According to PBEsol, rock-salt BaTe (3 GPa) has a volume of 38.8 Å³ per atom. When BaTe (Fm-3m) at ambient pressure is measured, the volume is 42.62 Å³/atom (diffraction).